DFT results

- francisite (BiCu3O2(SeO3)2Cl): DFT-r2SCAN net magnetic moment μ 0.2 μB per atom
- ZrSeS (space group P3m1), r2SCAN+rVV10 optimized structure: G0W0@HSE06 calculated smallest valence-to-conduction band separation at the same k-point 2.44 eV
- pyrochlore Y2Ti2O7: vdW-DF-cx mean atomic volume 12 Å3/atom [measured: volume = 11.70 Å³/atom (293 K, diffraction)]
- Li2O (lithium oxide) (space group Fm-3m), with r2SCAN cell and atomic positions: DD-r2SCANH calculated band gap 8.8 eV [measured: band gap = 8.0 eV (single crystal)]
- KInSe2 (space group C2/c): r2SCAN+rVV10 a 11.438 angstrom, length of lattice vector b 11.441 angstrom, c-axis lattice parameter 15.463 angstrom, lattice angle β 98.70 °
- LiCrGe2O6 (space group P21/c): rev-vdW-DF2 (remark: in its own antiferromagnetic order) net magnetic moment μ 0.0 μB per atom
- scheelite SrWO4 (space group I41/a): vdW-DF3-opt2 formation energy -2.9 eV/atom [measured: formation enthalpy = -393 kcal/mol, or -2.84 eV/atom (298 K)]
- CaI2 (calcium iodide) (space group P-3m1), r2SCAN+rVV10 optimized structure: evGW0 calculated band gap 6.5 eV [measured: band gap = 6.0 eV]